Simulation summary

compound	space group	system	method	remark	result	expt.
NbHfCN	R3m	(11-20) face, film thickness 4.8 Å	PET-OMAD-S (machine-learned potential)	-	surface energy 3.16 J/m²	-
δ-TiH2	Fm-3m	Nb substituting for Ti, 1 in 8	DFT-PBEsol	doubtful: the average over energy may be far from the value at the Fermi level itself, and can even change the other way	density of states within about 0.4 eV of the Fermi level 0.465 states/eV per atom	-
MnPSe3	R-3	atomically thin sheet, 2 ML	r2SCAN+rVV10	not the ground state	ionization potential 5.11 eV	-
SnSi5Ge6	Cm	-	DFT-PBE	-	formation energy 0.07 eV per atom	-
PdAuSn8	C222	(010) surface, 5.9 Å film	DFT-PBE	-	mean distance to the nearest neighbour 2.800 Å; distance between the film's outermost nuclei 2.774 Å; shortest distance between two atoms 2.789 Å	-
Ge2BiSbTe5	Cm	-	DFT-PBEsol	doubtful: the cell and its end members may not have kept one structure	energy of mixing from Ge2Bi2Te5 and Ge2Sb2Te5 in the Cm structure 2.149 meV/atom	-
TiO2-II	Pbcn	(100) face, film thickness 9.1 Å	PBE0	-	calculated smallest direct gap 4.796 eV	bulk TiO2 (anatase, I41/amd): smallest direct gap = 3.5 eV
SnRb2F6	P-3m1	(10-10) face, film thickness 10.7 Å	DFT-PBE	-	surface energy 0.15 J/m²	-
γ-WO3	-	tungsten-site molybdenum (site 1 of 2), sublattice concentration 1/8	DFT (LDA)	doubtful: the cells may differ in a second way, such as a distortion that only some of them made, so their differences needn't come from the stated change	calculated widest gap near the Fermi level 1.423 eV; calculated gap between filled and empty levels 1.423 eV	WO3 (P21/c): band gap = 2.8 eV (n-type)
HfZr3Se7S	C2	-	hybrid DFT (HSE06)	doubtful: it includes the strain energy of another functional's geometry	energy of mixing from HfZr3S8 and HfZr3Se8 in the C222 structure -7.530 meV/atom	-
PtReS2Te2	Imm2	(110) face, film thickness 10.2 Å	DFT-PBEsol	-	work function 5.03 eV	-
Al2PAs	P3m1	(11-20) face, film thickness 5.9 Å	DFT-PBEsol	-	electron affinity 4.53 eV	-
Sb2Se3	-	neutral antisite antimony on the selenium sublattice (3-fold site) in a sheet, 35-atom supercell	DFT-PBEsol	doubtful	work function 5.19 eV	-
Cd5Se4Te	Cm	-	DFT-PBE	-	lattice constant a 7.699 Å; lattice constant b 4.445 Å; lattice constant c 18.32 Å	-
Mo2WTaSi8	Cmm2	-	PET-OMat-S (machine-learned potential)	-	shear modulus (Hill average) 152.4 GPa; Young's modulus (Hill average) 364.1 GPa; Poisson's ratio (Hill average) 0.195; longitudinal speed of sound in a polycrystal 7.186 km/s; transverse speed of sound in a polycrystal 4.425 km/s; elastic Debye temperature 604.6 K	-
Ru3Rh2Al5	C2/m	-	DFT-PBE	doubtful	density of states within about 0.4 eV of the Fermi level 0.446 states/eV per atom	-
beta-Si3N4	P6_3/m	-	HSE06@PBE	-	calculated band gap 5.79 eV	Si3N4 (cubic spinel, Fd-3m): band gap = 4.8 eV (powder, soft X-ray absorption and emission spectroscopy)
Nb2CrCN2	Imm2	-	DFT-PBEsol	-	formation energy -0.80 eV per atom	-
Ga2TeSe	Cm	tellurium-site antimony (site 2 of 3), sublattice concentration 1/9	HSEsol	-	net spin moment of the cell 1 μB; largest spin moment on one atom 0.182 μB	-
HfOTe	P3m1	(11-20) face, film thickness 5.3 Å	DFT (r2SCAN)	-	ionization potential 5.48 eV	-
Ni2YB2C	I4/mmm	-	RPBE	-	density of states within about 0.2 eV of the Fermi level 0.475 states/eV per atom	-
TiLa2MgO6	P2_1/c	(010) face, film thickness 11.3 Å	DFT-PBE	-	mean distance to the nearest neighbour 2.044 Å; distance between the film's outermost nuclei 10.38 Å; shortest distance between two atoms 1.836 Å	-
GaIn2AlN4	P-42m	-	PET-OMat-S (machine-learned potential)	-	transverse speed of sound in a polycrystal 3.706 km/s; elastic Debye temperature 515.8 K	-
Hg3SI	Pm-3m	-	DFT-PBEsol	-	calculated band gap 0.00 eV	-
WRu3	P63/mmc	(0001) surface, 8.6 Å film	DFT (LDA)	-	calculated band gap 0.00 eV	-
θ-CuAl2	I4/mcm	-	DFT-PBE	-	volume 14.9 Å³ per atom	volume = 14.96 Å³/atom (diffraction)
In3Ga2P5	I-4m2	-	GFN1-xTB (tight binding)	-	shear modulus (Hill average) 31.09 GPa; Young's modulus (Hill average) 81.49 GPa; elastic constant C11 119.1 GPa; elastic constant C12 37.62 GPa; elastic constant C13 57.94 GPa; elastic constant C33 100.6 GPa	-
SnAgNi2	Fm-3m	(110) face, film thickness 4.3 Å	BLYP	doubtful: it includes the strain energy of another functional's geometry	surface energy 0.42 J/m²	-
Al2Sc2YN5	C2/m	-	DFT-PBEsol	doubtful: the cell and its end members may not have kept one structure	energy of mixing from YSc4N5 and YAl4N5 in the I4/m structure 67.51 meV/atom	-
β-Sn3N4	P6_3/m	nitrogen-site oxygen (site 2 of 2), sublattice concentration 1/16	DFT-PBEsol	-	lattice constant a 8.839 Å; lattice constant c 3.459 Å; mean distance from the doped site to its 3 nearest neighbours 2.091 Å; change in volume per atom 0.864 %	-
CoRuGeSi	P2_1	-	MACE-MPA-0 (machine-learned potential)	-	shear modulus (Hill average) 100.6 GPa; Young's modulus (Hill average) 256.2 GPa; Poisson's ratio (Hill average) 0.273; longitudinal speed of sound in a polycrystal 6.194 km/s; transverse speed of sound in a polycrystal 3.460 km/s; elastic Debye temperature 489.3 K	-
YSc2N3	P-3m1	C substituting for N (next to 3 Sc and 3 Y), 1 in 12	DFT-PBEsol	doubtful	density of states within about 0.4 eV of the Fermi level 0.170 states/eV per atom	-